Computed values

HSE06+D3(BJ) run on β-TeO3, +2.25% shear strain between [0001] and [11-20] finished: calculated band gap = 2.7 eV [experimental value: unstrained TeO3 (VF3-type rhombohedral (phase I, beta-TeO3), R-3c): band gap 3.25 eV (powder)]
r2SCAN run on LiMnRhO4 (space group Imma, #74), -2% uniaxial strain along [100] finished: calculated band gap = 0.8 eV
PBE run on MnTe (space group P63/mmc), +1% biaxial strain in the (11-20) plane finished: calculated band gap = 0.0 eV [experimental value: MnTe (P63/mmc): band gap 1.3 eV (roughly, an indirect gap, at liquid-helium temperature, on a bulk sample)]
PBEsol run on Nb6AsP5 (space group Cm, #8), +2% uniaxial strain along [001], other dimensions held finished: calculated band gap = 0.0 eV
r2SCAN+D3(BJ) run on Al3B5N8 (space group Amm2), at 2 GPa finished: calculated band gap = 3.2 eV
vdW-DF-cx run on PdAuAg6 (space group P4/mmm, #123), -2.4% biaxial strain in the (001) plane, other dimensions held finished: calculated band gap = 0.0 eV
HSE06@PBE run on SnCdO2 (space group P4mm, #99), at 3 GPa finished: calculated band gap = 0.8 eV
LDA run on As4S3Se3 (space group Cm), -1.5% biaxial strain in the (100) plane finished: calculated band gap = 0.6 eV [experimental value: unstrained As4S3Se3 (amorphous): optical gap 2.0 eV]
WC run on Hf5TiN6 (space group P4/mmm) finished: calculated band gap = 0.0 eV
PBEsol run on CSi5N8 (space group F-43m, #216) finished: calculated band gap = 2.0 eV
PBE run on In2AlAsSb2 (space group P3m1, #156), +0.8% biaxial strain in the (0001) plane finished: calculated band gap = 0.0 eV
HSE06@PBE run on K2HgO2 (space group I4/mmm), +1% uniaxial strain along [110] finished: calculated band gap = 3.6 eV
MS2 run on Nb finished: calculated band gap = 0.0 eV [experimental value: band gap 0 eV (a metal, no gap)]
PBE0@PBE run on Mg2HgZnS4 (space group Cm, #8), on the lattice of Mg2HgZnSe4 finished: calculated band gap = 2.9 eV
r2SCAN run on LaLuAl2O6 (space group I-42m, #121), +3% biaxial strain in the (001) plane finished: calculated band gap = 4.6 eV
r2SCAN run on NaNiO2 (space group Cmcm, #63), spins ferromagnetic finished: calculated band gap = 0.0 eV